Computed values

Q: What does DFT-PBE give for tetragonal Cu$_{10}$Ir$_7$Ta$_3$ (space group P4/mmm)?
A: The D$_{calc}$ is 15.31 g/cm^3, the signed distance to the hull of all other phases (positive above) is 46 meV/atom, the E$_{coh}$ is 5.84 eV/atom and the N(E$_F$) is 0.38 per eV per atom.

Q: What does DFT (r2SCAN) give for orthorhombic SnCsF$_3$ (space group Pnma)?
A: The D$_{calc}$ is 4.58 g/cm^3, the signed distance to the hull of all other phases (positive above) is 10 meV/atom and the E$_{coh}$ is 4.02 eV/atom.

Q: What does DFT (r2SCAN) give for Co12Pt4C (space group Im-3m)?
A: The largest atom-resolved magnetic moment is 2.08 Bohr magnetons, the volume magnetization μ$_{0M}$ is 1.34 T, the magnitude of the spin polarisation P at the Fermi energy is 66 % and the energy by which FM order is favored over the best competing order is 213.6 meV per magnetic atom.

Q: What does hybrid DFT (HSE06) give for SrHgSbH (space group P3m1)?
A: The calculated min. direct gap is 0.80 eV.

Task: estimate the DFT (r2SCAN) result for Ag2CdZn (space group Fm-3m).
Answer: cell volume per atom 17.2 Å³/atom

Q: What does DFT (r2SCAN) give for Ti2ReFe (space group Fm-3m)?
A: The D$_{calc}$ is 9.90 g/cm^3, the E$_{coh}$ is 5.70 eV/atom and the N(E$_F$) is 0.528 per eV per atom.

Task: estimate the hybrid DFT (HSE06) result for hexagonal CuLi$_2$N (space group P6$_3$/mmc).
Answer: magnetic moment per atom 0.00 μ_B/atom

Task: estimate the r2SCAN+U result for Cs3VF5 (space group P63/mcm).
Answer: largest atom-resolved magnetic moment 2.29 Bohr magnetons, volume magnetization μ$_{0M}$ 0.00 T and energy by which FM order is favored over the best competing order -7 meV per magnetic atom

Q: What does DFT (r2SCAN) give for KTiTaO5 (space group P21/m)?
A: The cell volume per atom is 15.0 Å³/atom.

Q: What does DFT (r2SCAN) give for cubic TiCaRb$_2$F$_6$ (space group Fm-3m)?
A: The formation enthalpy is -3.43 eV/atom.

Task: estimate the DFT-PBE result for orthorhombic AlPd$_2$Y$_6$ (space group Immm).
Answer: formation enthalpy -0.53 eV/atom

Task: estimate the DFT (r2SCAN) result for perovskite LuLaO$_3$.
Answer: cell volume per atom 14.6 Å³/atom

Task: estimate the DFT (r2SCAN) result for rhombohedral IrSrBa$_2$O$_6$ (space group R-3).
Answer: cell volume per atom 15.7 Å³/atom
As measured, IrSrBa2O6 (R-3m) has a volume of 15.63 Å³/atom (298 K, diffraction).

Q: What does DFT (r2SCAN) give for tetragonal NbMnO$_4$ (space group I-4m2)?
A: The D$_{calc}$ is 5.04 g/cm^3 and the E$_{coh}$ is 5.84 eV/atom.
In the lab, NbMnO4 (rutile, P42/mnm) shows a density of 5.02 g/cm³ (293 K, pycnometry).

Q: What does DFT-PBE give for AcOI (space group Pnma)?
A: The cell volume per atom is 30.8 Å³/atom.

Q: What does DFT-PBE give for cubic CoSb$_2$ (space group Pa-3)?
A: The magnetic moment per atom is 0.00 μ_B/atom.

Q: What does DFT-PBE give for cubic EuSiO$_3$ (space group Pm-3m)?
A: The elastic shear modulus is 122.8 GPa and the modulus of elasticity in tension is 299 GPa.

Task: estimate the r2SCAN+rVV10 result for monoclinic NiMgP$_2$S$_6$ (space group C2/m).
Answer: largest atom-resolved magnetic moment 1.41 Bohr magnetons, volume magnetization μ$_{0M}$ 0.00 T and energy by which FM order is favored over the best competing order -48 meV per magnetic atom

Q: What does DFT-PBE give for tetragonal MnLaO$_4$ (space group I4$_1$/amd)?
A: The largest atom-resolved magnetic moment is 1.34 Bohr magnetons, the volume magnetization μ$_{0M}$ is 0.00 T and the energy by which FM order is favored over the best competing order is -11.5 meV per magnetic atom.

Q: What does DFT (r2SCAN) give for trigonal Co$_3$KO$_6$ (space group P-31m)?
A: The magnetic moment per atom is 0.00 μ_B/atom.

Task: estimate the DFT (r2SCAN) result for monoclinic Cu$_2$Li$_2$F$_7$ (space group Cc).
Answer: D$_{calc}$ 3.59 g/cm^3 and E$_{coh}$ 3.79 eV/atom

Q: What does DFT (r2SCAN) give for trigonal VK$_2$H$_7$ (space group P3m1) (NM calculation)?
A: The cell volume per atom is 15.0 Å³/atom.

Task: estimate the DFT (r2SCAN) result for LiMn6Ge4Sb2 (space group P6/mmm).
Answer: largest atom-resolved magnetic moment 3.20 Bohr magnetons, volume magnetization μ$_{0M}$ 0.99 T, magnitude of the spin polarisation P at the Fermi energy 15 % and energy by which FM order is favored over the best competing order 22.6 meV per magnetic atom

Q: What does DFT (r2SCAN) give for Mg6Ni3Cu (space group R32)?
A: The magnetic moment per atom is 0.00 μ_B/atom.